Formula; Symmetry; System; experimental value; Theory; Remark; Result
diamond (carbon); -; (111) face, 10.3 Å film, hydrogen-capped; -; PET-OMAD-S (machine-learned potential); -; surface energy referenced to the bulk and molecular H2 -0.910 J m⁻²
orthorhombic Ag12AlSiSb2; Fmm2, #42; -; -; DFT (PBE); -; cell volume per atom 19 A^3/atom
monoclinic ordered SnS1.5Se0.5; Cm, #8; free-standing 2D crystal, 2 layers; -; r²SCAN+D3(BJ); -; theoretical min. direct gap 1.419 eV
(100) tetragonal Ga2AlAs3 surface; I-4m2, #119; 6.1 Å film; -; HSEsol; -; theoretical energy band gap 0.9 eV
body-centered cubic sodium; -; -; volume 39.49 Å³/atom (293 K, diffraction); PET-OMat-S (machine-learned potential); -; cell volume per atom 37 A^3/atom
orthorhombic RuNiSi2; Pmn21, #31; -; -; MACE-MPA-0 (machine-learned potential); without LO-TO splitting; highest phonon wavenumber at q = 0 (without LO–TO splitting) 424 cm-1
Bi3Sb3Se3Te5S; -; sheet; -; DFT-LDA; doubtful: it includes the strain energy of another functional's geometry; mixing energy relative to isostructural BiSbSeTe2 and BiSbSeS2 sheets -2.443 meV atom⁻¹
(0001) rhombohedral bismuth surface; R-3m, #166; 11.6 Å film; -; DFT (PBEsol); -; "average nearest-neighbor distance 3.067 angstrom; height difference between the highest and lowest nuclei in the film 9.472 angstrom; shortest nearest-neighbor distance 3.065 angstrom"
NiAs-type chromium monotelluride; -; -; volume 21.31 Å³/atom (diffraction); DFT (PBEsol); -; cell volume per atom 21 A^3/atom
Mo2S3Te; Cm; sheet, 2 layers; -; HSE06@PBE; -; theoretical energy band gap 1.6 eV
GeSi5; C2/m; -; -; DFT (PBE); -; Debye temperature from elastic constants 551.6 K
monoclinic Si3CGe2; Cm, #8; As-for-C substitution (AsC) (site 2 of 2), 1 in 6; -; PET-MAD-S 1.6 (machine-learned potential); -; energy of substitution -0.9 eV